DFT results

When NbTaV2Si4 (Pmmm) is calculated with DFT (PBEsol), the a is 3.357 Å, the b lattice parameter is 4.443 Å, the c-axis length is 7.588 Å, the ρ is 7.162 g/cm^3 and the mean nearest-neighbour distance is 2.510 Å. We ran DFT (PBEsol) on ZnGeSi₂N₄ (I4̄, No. 82) and found that its a is 4.690 Å, its c-axis length is 8.132 Å, its ρ is 4.646 g/cm^3, its mean nearest-neighbour distance is 1.857 Å, its shortest Ge–X distance (X in the first shell) is 2.254 Å and its largest Ge–ligand distance in the first coordination shell is 2.254 Å. When 18R-zinc sulphide is calculated with DFT (PBE), the a is 3.849 Å, the c-axis length is 56.64 Å, the ρ is 4.008 g/cm^3, the mean nearest-neighbour distance is 2.357 Å and the shortest interatomic distance involving Zn is 2.357 Å. When ZnS (R3m) is measured, a = 3.82, c = 65.52 Å (21R). When ZnS (phase not stated) is measured, the density is 4.04 g/cm³. When SrPbHfTiO$_6$ (Pmm2) (-3.6% uniaxial strain along [100]) is calculated with DFT (PBEsol), the a is 5.416 Å, the b lattice parameter is 5.685 Å, the c-axis length is 4.219 Å, the ρ is 7.889 g/cm^3, the mean nearest-neighbour distance is 2.043 Å and the shortest Sr–X distance (X in the first shell) is 2.593 Å. We ran DFT (PBEsol) on NiAs-type MoN (P63/mmc) and found that its a is 2.833 Å, its c-axis length is 5.639 Å, its ρ is 9.317 g/cm^3, its mean nearest-neighbour distance is 2.159 Å, its shortest N–X distance (X in the first shell) is 2.159 Å and its largest N–ligand distance in the first coordination shell is 2.159 Å. As measured, MoN (hexagonal) has a density of 9.18 g/cm³ (theoretical density). We ran DFT (PBE) on ordered In$_{0.75}$Al$_{0.25}$Sb$_{0.75}$As$_{0.25}$ (Pmmm) (-0.8% uniaxial strain along [100]) and found that its a is 4.017 Å, its b lattice parameter is 5.878 Å, its c-axis length is 8.932 Å, its ρ is 6.392 g/cm^3, its mean nearest-neighbour distance is 2.866 Å and its shortest Al–X distance (X in the first shell) is 2.840 Å. We ran r2SCAN meta-GGA on ordered Hf$_{0.25}$Zr$_{0.25}$Ti$_{0.5}$O$_2$ (Cmm2) and found that its a is 6.674 Å, its b lattice parameter is 6.687 Å, its c-axis length is 6.204 Å, its ρ is 5.919 g/cm^3, its mean nearest-neighbour distance is 1.976 Å and its shortest Zr–X distance (X in the first shell) is 2.079 Å. When ordered W$_{0.5}$Mo$_{0.5}$Te$_2$ (P$\bar{6}$m2) (-3% biaxial strain in the (0001) plane) is calculated with rev-vdW-DF2, the a is 3.443 Å, the c-axis length is 14.33 Å, the ρ is 8.920 g/cm^3, the mean nearest-neighbour distance is 2.725 Å, the shortest Mo–X distance (X in the first shell) is 2.722 Å and the largest Mo–ligand distance in the first coordination shell is 2.722 Å. When Pt$_2$PdNiSi$_4$ (Pm) (at 10 GPa) is calculated with DFT (PBE), the a is 5.412 Å, the b lattice parameter is 3.484 Å, the c-axis length is 5.851 Å, the ρ is 10.05 g/cm^3, the mean nearest-neighbour distance is 2.364 Å and the shortest Pt–X distance (X in the first shell) is 2.350 Å. We ran DFT (PBE) on InHg$_3$O$_2$ (Pmma) and found that its a is 7.152 Å, its b lattice parameter is 6.342 Å, its c-axis length is 6.113 Å, its ρ is 8.967 g/cm^3 and its mean nearest-neighbour distance is 2.254 Å. We ran DFT (PBEsol) on Ga$_2$AlN$_3$ (P3m1) (-0.5% biaxial strain in the (0001) plane) and found that its a is 3.143 Å, its c-axis length is 15.41 Å, its ρ is 5.254 g/cm^3, its mean nearest-neighbour distance is 1.916 Å, its shortest Al–X distance (X in the first shell) is 1.895 Å and its largest Al–ligand distance in the first coordination shell is 1.908 Å. When Al3PAsSb (P3m1) (+2% uniaxial strain along [11-20]) is calculated with DFT (PBE), the a is 4.114 Å, the c-axis length is 10.08 Å, the ρ is 3.425 g/cm^3, the mean nearest-neighbour distance is 2.473 Å, the shortest Sb–X distance (X in the first shell) is 2.605 Å and the largest Sb–ligand distance in the first coordination shell is 2.679 Å. When chromium(II) iodide (CrI$_2$) (P2$_1$) (-1% uniaxial strain along [100]) is calculated with PBE+D3(BJ), the a is 3.830 Å, the b lattice parameter is 13.34 Å, the c-axis length is 4.126 Å, the ρ is 5.412 g/cm^3, the mean nearest-neighbour distance is 2.721 Å and the shortest Cr–X distance (X in the first shell) is 2.720 Å. Experiment gives unstrained CrI2 (phase not stated) a density of 5.2 g/cm³. We ran PBE+U on K$_2$Mn$_4$O$_7$ (P$\bar{3}$1m) and found that its a is 5.268 Å and its c-axis length is 7.086 Å. When CuCdNiF$_6$ (P$\bar{3}$1c) is calculated with PBE+U, the a is 5.291 Å and the c-axis length is 9.702 Å. When Hf$_2$Ag (Fmmm) is calculated with DFT (PBEsol), the a is 4.489 Å, the b lattice parameter is 4.495 Å, the c-axis length is 11.79 Å, the ρ is 12.98 g/cm^3 and the mean nearest-neighbour distance is 2.966 Å. When In$_6$Sb$_5$N (P31m) is calculated with r2SCAN meta-GGA, the a is 7.675 Å, the c-axis length is 7.271 Å, the ρ is 5.873 g/cm^3, the mean nearest-neighbour distance is 2.551 Å, the shortest N–X distance (X in the first shell) is 2.195 Å and the largest N–ligand distance in the first coordination shell is 2.227 Å. When Cr$_3$AlB$_4$ (Pmmm) is calculated with DFT (PBEsol), the a is 2.902 Å, the b lattice parameter is 2.919 Å, the c-axis length is 8.039 Å, the ρ is 5.516 g/cm^3, the mean nearest-neighbour distance is 1.948 Å and the shortest B–X distance (X in the first shell) is 1.730 Å. In experiments on Cr3AlB4 (Pmmm), a = 2.96, b = 2.98, c = 8.01 Å (diffraction, on the paper's own axes). When Ca₂FeMoO₆ (No. 14) (-1.5% biaxial strain parallel to (010)) is calculated with DFT (PBEsol) (remark: doubtful), the a is 5.214 Å, the b lattice parameter is 5.456 Å, the c-axis length is 9.040 Å, the ρ is 5.168 g/cm^3, the mean nearest-neighbour distance is 1.988 Å and the shortest O–X distance (X in the first shell) is 1.880 Å. As measured, Ca2FeMoO6 (P21/c) has b = 5.522 Å (295 K, powder diffraction, on the paper's own axes). When L12 MgAg$_3$ is calculated with DFT (PBEsol), the a is 4.079 Å, the ρ is 8.511 g/cm^3, the mean nearest-neighbour distance is 2.884 Å, the shortest Mg–X distance (X in the first shell) is 2.884 Å and the largest Mg–ligand distance in the first coordination shell is 2.884 Å. Experiment gives it a = 4.109 Å (diffraction). We ran r2SCAN meta-GGA on VTaGe$_4$ (Pmc2$_1$) (+1% uniaxial strain along [001]) and found that its a is 3.436 Å, its b lattice parameter is 8.720 Å, its c-axis length is 6.446 Å, its ρ is 8.983 g/cm^3, its mean nearest-neighbour distance is 2.593 Å and its shortest Ta–X distance (X in the first shell) is 2.673 Å. We ran DFT (PBE) on Ti4TeS3 (P-6m2) and found that its a is 3.358 Å, its c-axis length is 13.41 Å, its ρ is 5.263 g/cm^3 and its mean nearest-neighbour distance is 2.524 Å. When Eu2Pd2Ge (Fdd2) is calculated with PBE+U, the a is 10.27 Å, the b lattice parameter is 15.78 Å and the c-axis length is 5.866 Å. When AlB$_5$N$_6$ (P3m1) (+2% uniaxial strain along [1-100]) is calculated with DFT (PBE), the a is 2.691 Å, the c-axis length is 13.19 Å, the ρ is 3.352 g/cm^3, the mean nearest-neighbour distance is 1.582 Å, the shortest Al–X distance (X in the first shell) is 1.747 Å and the largest Al–ligand distance in the first coordination shell is 1.908 Å. When LiH$_2$OCl (Cmcm) (+0.75% biaxial strain in the (100) plane) is calculated with DFT (PBE), the a is 7.672 Å, the b lattice parameter is 7.870 Å, the c-axis length is 7.708 Å, the ρ is 1.724 g/cm^3, the mean nearest-neighbour distance is 1.447 Å and the shortest Li–X distance (X in the first shell) is 2.033 Å. In experiments on LiH2OCl (Cmcm), a = 7.583, b = 7.681, c = 7.623 Å (diffraction, on the paper's own axes). In experiments on unstrained LiH2OCl (tetragonal), the density is 1.78 g/cm³. When GeBi$_2$Sb$_2$Te$_7$ (P$\bar{3}$m1) (-0.5% biaxial strain in the (0001) plane) is calculated with rev-vdW-DF2, the a is 4.326 Å, the c-axis length is 23.91 Å, the ρ is 6.976 g/cm^3, the mean nearest-neighbour distance is 3.049 Å, the shortest Te–X distance (X in the first shell) is 3.002 Å and the largest Te–ligand distance in the first coordination shell is 3.263 Å. When Nb$_3$WPd$_4$Si$_4$ (Pm) is calculated with DFT (PBEsol), the a is 6.393 Å, the b lattice parameter is 3.705 Å, the c-axis length is 7.425 Å, the ρ is 9.447 g/cm^3, the mean nearest-neighbour distance is 2.476 Å and the conventional-cell β is 90.42 deg. We ran r2SCAN meta-GGA on AuCuSn$_2$ (R3) (-1% biaxial strain in the (0001) plane) and found that its a is 7.327 Å, its c-axis length is 15.95 Å, its ρ is 10.04 g/cm^3, its mean nearest-neighbour distance is 2.653 Å, its shortest Cu–X distance (X in the first shell) is 2.543 Å and its largest Cu–ligand distance in the first coordination shell is 2.868 Å. When EuPtGe$_2$ (Immm) is calculated with PBE+U, the a is 4.545 Å, the b lattice parameter is 9.045 Å and the c-axis length is 16.49 Å. When Pb2TiSnO6 (P4mm) is calculated with DFT (PBEsol), the a is 3.993 Å, the c-axis length is 8.174 Å, the ρ is 8.628 g/cm^3 and the mean nearest-neighbour distance is 2.080 Å. When Ni$_4$AgZn$_5$ (P4/mmm) (-1.5% uniaxial strain along [110]) is calculated with DFT (PBE), the a is 2.721 Å, the c-axis length is 17.33 Å, the ρ is 8.666 g/cm^3, the mean nearest-neighbour distance is 2.529 Å, the shortest Ag–X distance (X in the first shell) is 2.721 Å and the largest Ag–ligand distance in the first coordination shell is 2.884 Å. When NbCoB$_2$ (Pnma) is calculated with DFT (PBE), the a is 5.969 Å, the b lattice parameter is 3.158 Å and the c-axis length is 8.197 Å. In experiments on NbCoB2 (Pnma), a = 6.057, b = 3.127, c = 8.215 Å (diffraction, on the paper's own axes).